First-principles data

r2SCAN meta-GGA gives a Bi-for-Si substitution (BiSi) in nickel silicide NiSi [Pmmn] (1 in 16) an a of 3.181 Å, a unit cell dimension b of 3.183 Å, a cell length c of 4.702 Å, a mean dopant–neighbour distance over the 10 closest atoms of 2.660 Å and a relative change in mean atomic volume of 5.245 %.
r2SCAN meta-GGA predicts that ordered LaP0.2Sb0.8 [I4/mmm] has an a of 4.583 Å, a cell length c of 32.28 Å, a density of 5.939 g/cm3, a ⟨dNN⟩ of 3.165 Å and a closest atom–atom distance of 3.039 Å.
r2SCAN meta-GGA predicts that the lead tin sulfide Pb6SnS7 [R-3] has an a of 11.14 Å and a cell length c of 10.31 Å.
r2SCAN meta-GGA gives a Zn-for-Ag substitution (ZnAg) in AgAlSiSe4 [I-4] (1 in 5) an a of 5.817 Å, a cell length c of 10.27 Å, a mean dopant–neighbour distance over the 4 closest atoms of 2.534 Å and a relative change in mean atomic volume of 0.186 %.
As measured, BaCu4As2 (R-3m) has a = 4.234, c = 24.475 Å (diffraction). DFT (PBEsol) predicts that the barium copper arsenide BaCu4As2 [R-3m] has an a of 4.147 Å, a cell length c of 24.43 Å, a density of 7.415 g/cm3, a ⟨dNN⟩ of 2.548 Å and a closest atom–atom distance of 2.423 Å.
HSE06 hybrid DFT predicts that Cd3ZnS3Te [P1] has an a of 4.184 Å, a unit cell dimension b of 7.256 Å, a cell length c of 8.092 Å, a density of 4.941 g/cm3, a ⟨dNN⟩ of 2.503 Å and a mean interatomic distance between zinc and its 4 nearest neighbouring atoms of 2.484 Å.
DFT (PBEsol) predicts that Cd3Zn2SeTe4 [Cm] has an a of 7.629 Å, a unit cell dimension b of 4.419 Å, a cell length c of 18.24 Å, a density of 5.766 g/cm3, a ⟨dNN⟩ of 2.652 Å and a mean interatomic distance between tellurium and its 4 nearest neighbouring atoms of 2.718 Å.
r2SCAN meta-GGA gives Hg substituting for Ga in L12 Fe3Ga [Pm-3m] (1 in 8) an a of 3.665 Å, a mean dopant–neighbour distance over the 12 closest atoms of 2.657 Å and a relative change in mean atomic volume of 1.984 %.
r2SCAN meta-GGA predicts that Ga substituting for Al (12-fold site) in CaRhAl5 [P4/mmm] (1 in 20) has an a of 4.288 Å, a cell length c of 6.886 Å, a mean dopant–neighbour distance over the 12 closest atoms of 3.020 Å and a relative change in mean atomic volume of -0.121 %.
r2SCAN meta-GGA predicts that BaAg2BSe4 [I-42m] has an a of 6.873 Å and a cell length c of 7.984 Å.
r2SCAN meta-GGA predicts that substitutional vanadium in hexagonal close-packed Ru (2.78% V) has an a of 2.702 Å, a cell length c of 4.264 Å, a mean dopant–neighbour distance over the 12 closest atoms of 2.667 Å and a relative change in mean atomic volume of -0.071 %.
r2SCAN meta-GGA gives Hf substituting for Ta in wolframite-type ScTaO4 [P2/c] (1 in 4) an a of 4.839 Å, a unit cell dimension b of 5.712 Å, a cell length c of 5.166 Å, a mean dopant–neighbour distance over the 6 closest atoms of 2.078 Å and a relative change in mean atomic volume of 1.429 %.